Calculations on Co7Ge4 in P-6m2 (+1.5% biaxial strain in the (0001) plane) with AM05 yield an average DOS within approximately ±0.4 eV of the Fermi level of 1.134 states/eV per atom, a spin polarisation in the vicinity of the Fermi level of -29.62 % and a highest spin moment of any atom of 0.993 Bohr magnetons.

Calculations on CuO2 in Cmcm (under 5 GPa pressure) with r2SCAN+D3(BJ) yield a lattice parameter along the a axis of 2.850 Å, a unit-cell parameter b of 9.418 Å, a unit-cell parameter c of 3.931 Å, a crystallographic density Dx of 6.015 g/cc, a nearest-neighbor distance averaged over all atoms of 1.904 Å and a minimum first-shell distance around Cu of 1.896 Å.

Calculations on BO4Sb in I41/amd with LDA yield an atomic volume of 8.9 Å^3/atom.

Calculations on RuCo2NiSi8 in Cmmm with PET-OMat-S (machine-learned potential) (remark: without LO-TO splitting) yield a highest phonon wavenumber at q = 0 (without LO–TO splitting) of 348 cm⁻¹.

Calculations on Ag2HfMoF12 in Cmmm with PBE0 (remark: doubtful: the step to a band edge, which was taken from another method's bands, may not hold here) yield a calculated lowest direct bandgap of 1.431 eV.

With PBE, we obtain for A15 IrV3 an atomic volume of 13.7 Å^3/atom. Experimentally, IrV3 (Pm-3n) has a volume of 13.70 Å³/atom (diffraction).

With r2SCAN, we obtain for YTiO3 in Pm-3m (on the lattice of YAlO3) an average DOS within approximately ±0.2 eV of the Fermi level of 0.308 states/eV per atom and a highest spin moment of any atom of 0.000 Bohr magnetons. In experiments on unstrained YTiO3 (Pnma), the ordered moment is 0.753 μB (for Ti, 2 K, neutron powder diffraction).

With PBE, we obtain for C4CrMnTb2 in Pmmn an E_form of -0.19 eV per atom.

Calculations on MoNbSi6Ti in P2 (+1.2% isotropic strain within the (001) plane) with WC yield an average DOS within approximately ±0.2 eV of the Fermi level of 0.337 states/eV per atom, an E_strain of 5.345 meV per atom and an avg. in-plane stress (+ = tension) of 5.069 GPa.

With r2SCAN, we obtain for InO3Sc in R-3c a frequency of the lowest Γ-point optical mode (negative values denote imaginary frequencies) of -159.0 cm⁻¹.

With LDA+U, we obtain for MgO2Zn in P3m1 (+0.5% isotropic strain within the (0001) plane) an E_strain of 0.205 meV per atom and an avg. in-plane stress (+ = tension) of 0.947 GPa.

Calculations on Al2NP in R3m with PET-OMat-S+D3(BJ) (machine-learned potential) (remark: without LO-TO splitting) yield a highest phonon wavenumber at q = 0 (without LO–TO splitting) of 651 cm⁻¹.

With PET-OMat-S (machine-learned potential), we obtain for CoNa2O4Ru in C2/m (+0.8% isotropic strain within the (100) plane) an E_strain of 0.870 meV per atom and an avg. in-plane stress (+ = tension) of 1.514 GPa.

Calculations on O4TaY in P21 (+0.8% isotropic strain within the (001) plane) with PBEsol yield a lattice parameter along the a axis of 5.175 Å, a unit-cell parameter b of 5.221 Å, a unit-cell parameter c of 5.303 Å, a crystallographic density Dx of 7.813 g/cc, a nearest-neighbor distance averaged over all atoms of 2.040 Å and a minimum first-shell distance around Y of 2.166 Å. Measurements on unstrained O4TaY (phase not stated) find a density of 7.5 g/cm³ (Nb-activated phosphor).

With GLLB-SC, we obtain for O4SiTi in I41md (+1.5% isotropic strain within the (100) plane) a calculated E_gap of 3.62 eV.

Calculations on BrGd3S8Si2 in C2/c with PBE+U yield an E_form of -1.76 eV per atom.